DFT results

According to HSE06+D3, O in P42/mnm (at 1.5 GPa) (remark: doubtful: two programs disagree under rVV10) has a volume of 15.7 Å³/atom.
At the DFT (LDA) level, RuRh4Ti5 in P4/mmm, tetragonal shows a volume of 14.1 Å³/atom.
At the PET-OMat-S (machine-learned potential) level, ordered Ga0.25Al0.75As0.75Sb0.25 in Cm, monoclinic shows a volume of 25.1 Å³/atom.
At the mBEEF level, face-centered cubic Pd (biaxially strained by -1.6% in the (110) plane) shows a volume of 14.6 Å³/atom. Measurements on unstrained Pd (Fm-3m) find a volume of 14.71 Å³/atom (diffraction).
At the DFT (LDA) level, LiAgPb2I6 in R3, rhombohedral (pressurized to 2 GPa) shows a volume of 32.3 Å³/atom.
At the DFT-PBEsol level, GaAl2As3 in P3m1, trigonal shows a volume of 22.8 Å³/atom.
According to DFT (r2SCAN), Mg2HfRh4In in P4/mmm, tetragonal has a volume of 15.7 Å³/atom.
At the DFT (r2SCAN) level, TaNb2Pd3 in P4/mmm, tetragonal shows a volume of 16.1 Å³/atom.
At the PET-OMat-S+D3(BJ) (machine-learned potential) level, ordered Mg0.4Cd0.6S0.6Te0.4 in R3m, rhombohedral (uniaxial [11-20] strain of -1.6%) shows a volume of 27.6 Å³/atom.
At the optPBE-vdW level, Mn2AlSi in P4/mmm shows a volume of 12.0 Å³/atom.
According to DFT (r2SCAN), TlAsF6 in R-3, rhombohedral (biaxially strained by -3% in the (11-20) plane) has a volume of 14.5 Å³/atom.
At the DFT (LDA) level, CdHg5Se2Te4 in Cm (at 2 GPa) shows a volume of 30.7 Å³/atom.